Computed values

Within r2SCAN meta-GGA, C4H6As10 (space group P21/c) (remark: doubtful: it includes the strain energy of another functional's geometry) is found to have a ΔE_f of 0.47 eV atom⁻¹.
Within MACE-MPA-0 (machine-learned potential), TiCoIrAl (space group P4_222, #93) is found to have a lowest ω_opt(Γ) (< 0 if imaginary) of 102.3 cm^-1.
Ag2HfWO6 (space group R3, #146) was studied in MGGAC, where its absorption edge at α = 10 μm⁻¹ equals 3.018 eV, its optical reflectivity at a wavelength of 589 nm equals 16.81 %, its refractive index at a wavelength of 589 nm equals 2.390, its 589 nm extinction coefficient equals 0.000, its refractive index at a wavelength of 193 nm equals 2.020 and its 193 nm extinction coefficient equals 1.079.
Within HSEsol, Nb3Mn5Co3Ga (space group P3m1, #156) is found to have a volume per atom of 11.9 A^3/atom.
Within MS0, Nb5Sn3C (space group P6_3/mcm, #193) is found to have an electronic density of states near the Fermi level (within about 0.4 eV) of 0.565 states/eV per atom.
Within DFT (PBEsol), Ti3Co5Al2 (space group P4/mmm, #123) (-1.2% (001) biaxial strain) is found to have a lattice parameter a of 2.873 Å, a cell parameter along the c axis of 14.56 Å, a density of 6.802 g/cm3, an average distance from each atom to its closest neighbor of 2.491 Å, a shortest bond length from Ti to its first coordination sphere of 2.472 Å and a maximum first-shell bond length around titanium of 3.059 Å.
Within HSE06 hybrid DFT, CaGe2O5 (space group P-1, #2) (-1.5% (001) biaxial strain) is found to have a maximum first-shell bond length around oxygen of 1.949 Å and a relative change in the (001) interplanar spacing of 0.945 %.
Ba2CrNbO6 (space group Fm-3m, #225) (uniaxial [111] strain of +0.8%) was studied in PET-OMat-S (machine-learned potential) (remark: not the ground state), where its volume per atom equals 13.7 A^3/atom.
Ta3Al2S6 (space group R32, #155) was studied in PET-MAD-S 1.6 (machine-learned potential), where its C44 equals 30.30 GPa, its ν (Hill average) equals 0.214, its aggregate compressional wave velocity V_P equals 4.392 km s⁻¹, its transverse acoustic velocity v_T in polycrystalline form equals 2.648 km s⁻¹ and its Debye temperature (elastic) equals 335.3 K.
Within SevenNet-0 (machine-learned potential), Pb3In2O6 (space group I4/mmm) (remark: without LO-TO splitting) is found to have a top zone-centre optical mode of 550 cm^-1.
Within DFT-LDA, NaMnBi (space group P4/nmm) is found to have a maximum local spin moment of 3.736 Bohr magnetons. Experimentally, NaMnBi (P4/nmm) has an ordered moment of 4.5 μB (powder, for Mn, 16 K, neutron diffraction).
BaSrTaNbO6 (space group F-43m) was studied in HISS+SOC, where its electronic density of states near the Fermi level (within about 0.2 eV) equals 0.237 states/eV per atom.
Within M06-SX, NiAs-type MgTe (space group P6_3/mmc, #194) (+4.5% biaxial strain in (0001), no Poisson relaxation) is found to have a theoretical E_g (direct) of 2.126 eV, a hole effective mass (harmonic mean over directions) of 0.291 m_e, an E_strain of 37.35 meV per atom and an average in-plane normal stress (+ tensile, − compressive) of 4.682 GPa. In experiments on unstrained MgTe (F-43m), the band gap is 3.5 eV (quoted in the Experimental column of Table 1).
Within HSE06 hybrid DFT, WSn2PtTe8 (space group P3m1) (remark: doubtful: it includes the strain energy of another functional's geometry) is found to have a ΔE_f of -0.06 eV atom⁻¹.
Ni2SiO4 (space group Fd-3m) (at 5 GPa) was studied in DFT (PBEsol), where its net magnetization equals 0.57 μB per atom.
D03 Ni3Sn (pressure: 8 GPa) was studied in MACE-MPA-0 (machine-learned potential), where its volume per atom equals 12.5 A^3/atom. Experimentally, Ni3Sn (Fm-3m) at ambient pressure has a volume of 13.37 Å³/atom (diffraction).
Zr3Ta5N6 (space group C2/m, #12) was studied in PET-OMat-S (machine-learned potential), where its volume per atom equals 12.7 A^3/atom.
Within rev-vdW-DF2, VClBr3 (space group Pmn2_1, #31) (pressure: 2 GPa) is found to have a theoretical energy band gap of 0.00 eV.
Mn3Se4 (space group P6_3/m, #176) was studied in PET-OMat-S (machine-learned potential), where its bulk modulus K equals 19 GPa.
B19 NbPt was studied in WC+SOC, where its electronic density of states near the Fermi level (within about 0.2 eV) equals 0.863 states/eV per atom and its Fermi-surface average of v_F equals 3.925 10⁵ m/s.
Within DD-r2SCANH, Li5BiO5 (space group C2/m, #12) is found to have a theoretical E_g (direct) of 4.589 eV.
Within HSE12s, Rb2Ge2PAs (space group P3m1, #156) is found to have a theoretical E_g (direct) of 0.961 eV.
Within r2SCAN meta-GGA, NiSn4 (space group P3_121, #152) is found to have an electronic density of states near the Fermi level (within about 0.4 eV) of 0.423 states/eV per atom, a Hill shear modulus of 26.84 GPa, a Young's modulus (Voigt–Reuss–Hill average) of 70.97 GPa, a C11 of 102.3 GPa, a C12 of 54.42 GPa and a C13 of 43.83 GPa.
Within RPA@r2SCAN, AlCuS2 (space group R-3m, #166) is found to have a ΔE_f of -1.02 eV atom⁻¹.